- LuPa3N4 in P4/nmm: r2SCAN formation energy -1.83 eV atom⁻¹
- trigonal Hf2N in P-3m1: RPA on RPBE's orbitals, for r²SCAN's lowest face surface energy γ (RPA) 1.95 J/m2
- orthorhombic IrPd2SiTe2 in Pnma: r2SCAN shear modulus G 44 GPa, Young's modulus 118 GPa
- tetragonal Co2Mn in I4/mmm: r2SCAN shear modulus G 109 GPa, Young's modulus 272 GPa
- beta-GaSe in P63/mmc: HSE06+D3 volume 23.7 Å^3/atom [lab value: volume 24.13 Å³/atom (diffraction)]
- Ho2Hf2O7 in Fd-3m: r2SCAN formation energy -3.85 eV atom⁻¹
- orthorhombic Al2NiCa in Cmcm: r²SCAN+rVV10 D_calc 3.45 g/cc, decomposition energy ΔEd (compound minus competing phases) -10 meV atom⁻¹, cohesive energy 4.15 eV atom⁻¹, DOS at EF 0.44 per eV per atom
- delta-Ni2Si: r2SCAN mean formation energy of a set of vacancies 0.93 eV
- CaV3Sb4 in Fmmm: PBEsol bulk modulus 79 GPa
- MgAl2Se4 in I-4, (100) surface: r²SCAN+rVV10 surface energy 0.73 J/m2
- tetragonal GaAs in P42/mnm: r2SCAN D_calc 5.00 g/cc, decomposition energy ΔEd (compound minus competing phases) 85 meV atom⁻¹, cohesive energy 3.22 eV atom⁻¹ [lab value: GaAs (F-43m): cohesive energy 3.26 eV per atom (printed per chemical bond, four bonds per atom pair); GaAs (zincblende, F-43m): density 5.32 g/cm³ (300 K)]
- cubic K2CsSb in Fm-3m, (111) slab: r²SCAN+D3 ionization potential (semilocal DFT) 1.86 eV, E_vac − E_CBM (semilocal DFT) 0.11 eV [lab value: K2CsSb (Fm-3m): ionisation energy 1.9 eV (film, photoemission threshold); K2CsSb (cubic, Fm-3m): electron affinity 1.1 eV (p-type)]
- LaMgSn in Pnma, (112) surface: r2SCAN surface energy 0.84 J/m2
- orthorhombic ordered Hf0.5Ti0.5Si2 in Amm2, (100) slab: r2SCAN surface energy 1.58 J/m2
- orthorhombic Sn4RhSm4 in Pnma, (101) slab: r2SCAN surface energy 1.04 J/m2
- CaPdF6 in R-3: r2SCAN D_calc 3.82 g/cc, decomposition energy ΔEd (compound minus competing phases) -84 meV atom⁻¹, cohesive energy 3.94 eV atom⁻¹ [lab value: density 3.8 g/cm³ (LiSbF6 type, direct density measurement)]
- triclinic Ta3AuBi12O28 in P1: HSE06 formation energy -1.45 eV atom⁻¹
- cubic Ti4CN3 in Pm-3m: r2SCAN shear modulus G 211 GPa, Young's modulus 509 GPa
- rhombohedral NaTl2BaB3O9 in R3: r2SCAN shear modulus G 36 GPa, Young's modulus 96 GPa
- cubic Y3Sb5O12 in I-43m: HSE06 volume 15.7 Å^3/atom
- half-Heusler PtScSb in F-43m, (210) slab: r2SCAN surface energy 1.46 J/m2
- Na5SbO5 in C2/c: r2SCAN magnetic moment 0.00 μ_B/atom
- NiAs-type SnCu, (11-20) slab, slab: large: r2SCAN r2SCAN-calculated hydrogen adsorption energy ΔE_H -0.02 eV
- LaHfSbO6 in P312, (10-11) surface: r2SCAN surface energy 1.06 J/m2
- Nb4O9(O2) in P1: r2SCAN bulk modulus 117 GPa
- monoclinic Ir3Ni3Ca2Sr in C2: r2SCAN bulk modulus 133 GPa
- trigonal IrPt7O15F in P32: B3LYP formation energy -0.55 eV atom⁻¹
- monoclinic Zn7Ir22Nb7 in C2/m, (001) slab: r2SCAN r2SCAN-calculated hydrogen adsorption energy ΔE_H 0.14 eV
- tetragonal Sc4BiTe3 in I4/mmm, (100) slab: r²SCAN+rVV10 work function Φ 3.27 eV
- hexagonal CrAlO3 in P63/mmc: HSE06 calculated minimum direct band gap 5.16 eV, D_calc 4.46 g/cc
- tetragonal SnAgNaTe2 in P4/nmm, (112) slab: r²SCAN+rVV10 surface energy 0.43 J/m2
- orthorhombic Al3LiAs2S2 in Pmc21: r²SCAN+rVV10 magnetic moment 0.00 μ_B/atom